| Crystal | Space group | System | Functional | Remark | Result | experiment |
|---|---|---|---|---|---|---|
| TlBeF5 | I-4 | - | r2SCAN+rVV10 | - | hole effective mass in the heaviest direction 41.73 m_0; energy separation between the highest and second-highest valence bands at the VBM k-point 0.32 eV; closest approach in energy of the next band to the lowest conduction band in the vicinity of the CBM 5.00 eV; minimum splitting between the top two valence bands near the VBM 0.19 eV | - |
| YbPtZn | Pnma | - | r2SCAN | - | cell volume per atom 19 A^3/atom | - |
| Gd3Ni2 | C2/m | H_i | r2SCAN | - | binding energy of an extra hydrogen atom to the host lattice 0.91 eV; lattice volume expansion due to a single hydrogen interstitial -1.9 Å³; H-induced change in net cell magnetic moment (one atom added) -0.08 μ_B | - |
| CdSnO3 | Pnma | - | HSE06 | - | theoretical Eg 2.6 eV | band gap 3.0 eV (powder) |
| TlPO3 | P21 | - | r2SCAN+rVV10 | - | cell volume per atom 16 A^3/atom | - |
| RhB3S3 | Cm | - | r2SCAN | - | incompressibility 154 GPa | - |
| Si: silicon with 3 N added, in charge state −1, structure e32ec5 | - | - | PBEsol | - | total energy change from the initial state -4.64 eV | - |
| IrPS | P213 | - | TASK | - | theoretical energy difference ΔEg between the smallest direct and fundamental band gaps in TASK 0.49 eV | - |
| PON | P2221 | - | r2SCAN | - | ΔHf -1.3 eV/atom | PON (alloy, I-42d): formation enthalpy -1.284 eV/atom (298 K, high-temperature solution calorimetry in sodium molybdate melt) |
| Cs2Li2SiO4 | P-1 | - | r2SCAN | - | ΔHf -2.3 eV/atom | - |
| PbInF7 | P21 | - | r2SCAN+rVV10 | - | ΔHf -2.4 eV/atom | - |
| KBe4P3 | P4/mmm | - | r2SCAN+rVV10 | - | ΔHf -0.5 eV/atom | - |
| La2Ni5C3 | P4/mbm | - | r2SCAN | - | ΔHf -0.3 eV/atom | - |
| orthorhombic CaTiO3 | - | - | r2SCAN+rVV10 | - | ΔHf -3.5 eV/atom | formation enthalpy -397 kcal/mol (perovskite, 298 K) |
| CsMnO4 | F-43m | - | r2SCAN+U | - | theoretical Eg 2.4 eV | - |
| TiO(SeO4) | P4/n | - | r2SCAN+rVV10 | - | total magnetic moment per atom 0.0 μB/atom | - |
| face-centered cubic Ac | - | (331)-oriented surface | r2SCAN | - | γ_surf 0.7 J m⁻² | - |
| HfIrGe | Pnma | H_i | r2SCAN | - | binding energy of an extra hydrogen atom to the host lattice -0.28 eV; lattice volume expansion due to a single hydrogen interstitial 1.8 Å³; H-induced change in net cell magnetic moment (one atom added) 0.00 μ_B | - |
| EuPb2As2 | P-3m1 | - | PBE | - | mass density 7.60 g cm⁻³; energy relative to competing phases -52 meV atom⁻¹; cohesive energy per atom 3.32 eV/atom; electronic DOS g(EF) 0.24 per eV per atom | - |
| BeScAlO4 | Pnma | - | r2SCAN | - | self-trapped hole (STH) binding energy 0.63 eV; self-trapped hole (STH) level above Ev 2.29 eV | - |
| PrZrN2 | R-3m | H_i | r2SCAN | 4f moments left out | binding energy of an extra hydrogen atom to the host lattice -0.62 eV; lattice volume expansion due to a single hydrogen interstitial 3.5 Å³; H-induced change in net cell magnetic moment (one atom added) 0.00 μ_B | - |
| beta-SrCN2 | R-3m | - | r2SCAN+rVV10 | - | total magnetic moment per atom 0.0 μB/atom | - |
| Sr2Ir | I4/mcm | (110)-oriented surface | PBE | perhaps lowered by a distortion | γ_surf 0.4 J m⁻² | - |
| La2NiIn | Cmcm | - | r2SCAN | - | mass density 6.89 g cm⁻³; energy relative to competing phases 32 meV atom⁻¹; cohesive energy per atom 4.17 eV/atom; electronic DOS g(EF) 0.69 per eV per atom | - |